First-principles data

* antifluorite Mg2Pb: HSE06 lattice parameter a 6.836 Å [lab value: a = 6.815 Å]
* Ir1 Se2 (space group Pnma, No. 62): PBE+D3 volume 19.5 Å^3/atom [lab value: volume = 19.35 Å³/atom (diffraction)]
* Au3 Hf1 (space group Pmmn, No. 59): MS2 lattice parameter a 4.774 Å, unit-cell edge length b 5.979 Å, unit-cell parameter c 4.882 Å
* CoSb3 (space group Im-3): r2SCAN+D3 lattice parameter a 9.003 Å [lab value: a = 9.034 Å (skutterudite, 298 K)]
* orthorhombic MoO3: r2SCANh computed E_gap 3.23 eV [lab value: band gap = 3.2 eV (orthorhombic alpha-MoO3)]
* ScAlO3 perovskite (space group Pnma): PBE+D3 orientation-averaged shear modulus G 123 GPa, isotropic modulus of elasticity E 310 GPa, ν_iso 0.259, elastic constant C11 436 GPa, elastic constant C12 150 GPa, elastic constant C13 133 GPa [lab value: shear modulus = 140 GPa (perovskite, isotropic aggregate value)]
* double perovskite Cs2NaFeCl6: revPBE (remark: the highest of several) long-wavelength LO phonon frequency ωLO 246 cm-1
* Br2 Mn1 (space group P-3m1, No. 164): vdW-DF3-opt2 computed E_gap 1.82 eV [lab value: Br2 Mn1 (P-3m1): band gap = 5.1 eV (film, 2 layers, 1.7 K, scanning tunnelling spectroscopy)]
* defect chalcopyrite CdIn2Te4: LAK volume 38.7 Å^3/atom [lab value: volume = 34.10 Å³/atom (diffraction)]
* L21 Cu2NiSn, using the r²SCAN-relaxed structure: RPA (remark: from white Sn) formation enthalpy -0.03 eV/atom [lab value: Cu2NiSn (alloy, Fm-3m): formation enthalpy = -56.39 kJ/mol (298 K, tin solution drop calorimetry)]
* rock-salt AgF (space group Fm-3m, No. 225): HSE06 formation enthalpy -1.06 eV/atom [lab value: formation enthalpy = -205 kJ/mol (at 298 K, from a thermochemical table)]
* delta′-LiAl3: vdW-DF-cx orientation-averaged shear modulus G 44.6 GPa, isotropic modulus of elasticity E 109 GPa, ν_iso 0.221, elastic constant C11 134 GPa, elastic constant C12 30.3 GPa, elastic constant C13 30.3 GPa
* cubic RbCaF3: r²SCAN formation enthalpy -3.72 eV/atom
* spinel ZnCr2S4 (space group Fd-3m): PBEsol volume 17.1 Å^3/atom [lab value: volume = 17.78 Å³/atom (diffraction)]
* Bi12 O20 Ti1 (space group I23, No. 197): HSE06, corrected for spin-orbit coupling computed E_gap 3.30 eV [lab value: band gap = 3.1 eV (optical absorption edge)]
* BaCu2GeS4 (space group P3121): PBE+D3 volume 21.2 Å^3/atom [lab value: BaCu2GeS4 (P31): volume = 21.65 Å³/atom (diffraction)]